Calculated properties

LDA gives TiIrRhCd [F-43m] a DOS within ~0.2 eV of E_F of 0.258 states/eV per atom and an avg. Fermi velocity v_F of 3.692 10⁵ m/s.

GGA-PBEsol gives BaCuZn2 [Cmcm] (+1% biaxial strain in the (100) plane) (remark: doubtful: the average over energy may be far from the value at the Fermi level itself, and can even change the other way) a DOS within ~0.2 eV of E_F of 0.485 states/eV per atom.

GGA-PBEsol predicts that MoWCo4Ni2 [Cmmm] (+2.4% biaxial strain in the (010) plane) has a DOS within ~0.2 eV of E_F of 1.219 states/eV per atom, an E_strain of 13.50 meV/atom and a half-trace of the in-plane stress tensor (compression negative) of 7.349 GPa.

optPBE-vdW gives Zr4WMn5 [P4/mmm] a DOS within ~0.2 eV of E_F of 0.898 states/eV per atom, a DOS spin polarization near E_F of -28.53 % and a largest atomic spin magnetic moment of 0.744 μB.

r²SCAN gives LaNiGeN [P4/nmm] a DOS within ~0.2 eV of E_F of 0.476 states/eV per atom.

LDA gives ZrSeTe [P3m1] a DOS within ~0.2 eV of E_F of 0.240 states/eV per atom.

optB88-vdW predicts that LaRuPb [P4/nmm] has a DOS within ~0.2 eV of E_F of 1.029 states/eV per atom.

LDA predicts that MgCd2Hg2Se5 [C2/m] has a DOS within ~0.2 eV of E_F of 0.333 states/eV per atom.

r²SCAN predicts that MnPtS2 [R-3m] (remark: doubtful: it relaxed to a cell whose proportions differ from the given one's by over 8%) has a DOS within ~0.2 eV of E_F of 0.536 states/eV per atom, an avg. Fermi velocity v_F of 3.587 10⁵ m/s, a DOS spin polarization near E_F of 9.70 % and a largest atomic spin magnetic moment of 3.433 μB.

LDA gives Mg2Ni2Al [Immm] (under +6.75% shear between [001] and [100]) a DOS within ~0.2 eV of E_F of 0.432 states/eV per atom.

rSCAN predicts that Cr3Ga [Pm-3n] has a DOS within ~0.2 eV of E_F of 0.677 states/eV per atom.

GGA-PBEsol gives Pb2TiBiSe6 [R-3] a DOS within ~0.2 eV of E_F of 0.510 states/eV per atom.

LDA gives RhCoAl2 [Fm-3m] a DOS within ~0.2 eV of E_F of 0.381 states/eV per atom and an avg. Fermi velocity v_F of 3.971 10⁵ m/s.

LDA gives D022 NbAl3 [I4/mmm] (under +1.5% shear between [100] and [001]) a DOS within ~0.2 eV of E_F of 0.160 states/eV per atom, an avg. Fermi velocity v_F of 2.941 10⁵ m/s, an E_strain of 1.209 meV/atom and a shear component of the stress tensor of 1.690 GPa.

HISS+SOC predicts that Zr3Ti3Sn2Pb [P-62m] has a DOS within ~0.2 eV of E_F of 0.466 states/eV per atom.

HSE predicts that RuCu3Al5 [I-4m2] (+2.4% [100] uniaxial strain) has a DOS within ~0.2 eV of E_F of 0.356 states/eV per atom.

r²SCAN gives MoCr7 [I4/mmm] (at p = 6 GPa) a DOS within ~0.2 eV of E_F of 0.608 states/eV per atom, a Voigt–Reuss–Hill shear modulus of 137.7 GPa, a Young's modulus (Voigt–Reuss–Hill average) of 358.0 GPa, a single-crystal elastic constant C11 of 467.8 GPa, a single-crystal elastic constant C12 of 250.3 GPa and a single-crystal elastic constant C13 of 173.0 GPa.

r²SCAN+D3(BJ) predicts that VSn2Se6 [C2/m] (+1% [010] uniaxial strain) has a DOS within ~0.2 eV of E_F of 0.316 states/eV per atom, a DOS spin polarization near E_F of 72.33 %, a largest atomic spin magnetic moment of 1.448 μB, an E_strain of 0.560 meV/atom and a σ (uniaxial, tension positive) of 0.835 GPa.

r²SCAN gives BaZnCdGa2 [Imm2] (on the lattice of BaZnInGa2) a DOS within ~0.2 eV of E_F of 0.391 states/eV per atom, a Voigt–Reuss–Hill shear modulus of 29.81 GPa, a Young's modulus (Voigt–Reuss–Hill average) of 73.75 GPa, an isotropic Poisson ratio (VRH) of 0.237, a polycrystalline longitudinal elastic wave velocity v_l of 3.692 km/s and a v_t (polycrystal) of 2.168 km/s.

SCAN+rVV10 predicts that ScTiPbN [P-3m1] (using the ScTiSnN cell parameters) has a DOS within ~0.2 eV of E_F of 0.441 states/eV per atom.

WC predicts that TiNbZn4 [F-43m] (ε_biax = -4.5% in the (001) plane) has a DOS within ~0.2 eV of E_F of 0.983 states/eV per atom.

TPSS predicts that Fe3Pd3Pt2 [Pmmm] (using the Fe3Pd3Ni2 cell parameters) has a DOS within ~0.2 eV of E_F of 0.697 states/eV per atom, a DOS spin polarization near E_F of -38.86 % and a largest atomic spin magnetic moment of 3.057 μB.

LDA (VWN) predicts that Ag5Cu3 [I4mm] has a DOS within ~0.2 eV of E_F of 0.260 states/eV per atom.

vdW-DF-cx gives Ti2Rh2In [P4/mbm] a DOS within ~0.2 eV of E_F of 0.766 states/eV per atom.

GGA-PBEsol predicts that FePd3 [I4/mmm] has a DOS within ~0.2 eV of E_F of 0.751 states/eV per atom, an avg. Fermi velocity v_F of 3.008 10⁵ m/s, a DOS spin polarization near E_F of -42.73 %, a Voigt–Reuss–Hill shear modulus of 73.01 GPa, a Young's modulus (Voigt–Reuss–Hill average) of 195.2 GPa and a single-crystal elastic constant C11 of 247.4 GPa.

HSE gives YPt7 [Fm-3m] (using the ScPt7 cell parameters) (remark: doubtful) a DOS within ~0.2 eV of E_F of 0.719 states/eV per atom.

vdW-DF-C09 predicts that Sc4NO3 [Pm-3m] has a DOS within ~0.2 eV of E_F of 0.329 states/eV per atom, a Voigt–Reuss–Hill shear modulus of 135.1 GPa, a Young's modulus (Voigt–Reuss–Hill average) of 330.8 GPa, a single-crystal elastic constant C11 of 440.6 GPa, a single-crystal elastic constant C12 of 79.91 GPa and a single-crystal elastic constant C44 of 111.1 GPa.

r²SCAN gives Mo4AlGeC2 [P-6m2] (ε_biax = +2.4% in the (10-10) plane) a DOS within ~0.2 eV of E_F of 0.573 states/eV per atom, an E_strain of 17.79 meV/atom and a half-trace of the in-plane stress tensor (compression negative) of 8.510 GPa.

MGGAC predicts that BaLa2Hg4 [Immm] (using the BaSr2Hg4 cell parameters) has a DOS within ~0.2 eV of E_F of 1.192 states/eV per atom.

HSE predicts that HfZr2Ag [P4/mmm] (ε_biax = +2% in the (110) plane) has a DOS within ~0.2 eV of E_F of 0.578 states/eV per atom and an avg. Fermi velocity v_F of 3.211 10⁵ m/s.

WC gives CuAl2-type FeSn2 a DOS within ~0.2 eV of E_F of 0.523 states/eV per atom, a DOS spin polarization near E_F of -22.93 % and a largest atomic spin magnetic moment of 1.559 μB. Experimentally, it has an ordered moment of 1.7 μB (for Fe, at 5 K).

PBEsol+D3(BJ) predicts that CaLaGa4 [F-43m] (using the CaLaAl4 cell parameters) has a DOS within ~0.2 eV of E_F of 0.588 states/eV per atom.